1. InSb2Se4Br [C2/m]: HSE06+D3 a-axis length 20.433 angstrom, cell parameter along the b axis 3.955 angstrom, cell parameter along the c axis 11.713 angstrom, lattice parameter β 118.20 degrees [experiment: a = 20.772, b = 4.002, c = 11.939 Å (293 K, X-ray diffraction, on the paper's own axes)]
2. NaV2O4 [C2/c]: HSEsol a-axis length 11.733 angstrom, cell parameter along the b axis 5.742 angstrom, cell parameter along the c axis 4.999 angstrom, lattice parameter β 107.31 degrees
3. Na (elemental sodium) [Im-3m]: r²SCAN+D4 a-axis length 4.220 angstrom [experiment: a = 4.291 Å (bcc)]
4. corundum-type V2O3 [R-3c]: optB86b-vdW a-axis length 4.848 angstrom, cell parameter along the c axis 14.232 angstrom [experiment: a = 4.952, c = 14.005 Å (corundum, 298 K)]
5. Tl2S [R3]: revTPSS a-axis length 12.228 angstrom, cell parameter along the c axis 18.127 angstrom [experiment: a = 12.2, c = 18.17 Å (distorted anti-CdI2 type, synthetic)]
6. C15 ZrZn2 [Fd-3m]: HSE06+D3 a-axis length 7.263 angstrom [experiment: a = 7.396 Å (C15 Cu2Mg type)]
7. intermetallic Nb5Ga3 [I4/mcm]: r²SCAN-L a-axis length 10.321 angstrom, cell parameter along the c axis 5.071 angstrom [experiment: a = 10.306, c = 5.07 Å (W5Si3 type)]
8. Nd3Ni13B2 [P6/mmm]: PBE a-axis length 5.039 angstrom, cell parameter along the c axis 10.946 angstrom [experiment: a = 5.026, c = 10.959 Å (298 K)]
9. rock-salt PbSe [Fm-3m]: BEEF-vdW a-axis length 6.279 angstrom [experiment: a = 6.13 Å (powder X-ray diffraction)]
10. neodymium aluminum germanide (NdAlGe) [I4_1md]: HSEsol a-axis length 4.220 angstrom, cell parameter along the c axis 14.562 angstrom [experiment: a = 4.226, c = 14.604 Å (tetragonal LaPtSi type, 20 K, neutron powder diffraction)]
11. chalcopyrite zinc silicon diarsenide [I-42d]: r²SCAN+D4 a-axis length 5.584 angstrom, cell parameter along the c axis 10.888 angstrom [experiment: a = 5.61, c = 10.88 Å (chalcopyrite, 298 K)]
12. PbFe12O19 (lead hexaferrite) [P6_3/mmc]: r²SCAN+rVV10 a-axis length 5.850 angstrom, cell parameter along the c axis 22.899 angstrom [experiment: a = 5.88, c = 23.02 Å (β, hexagonal)]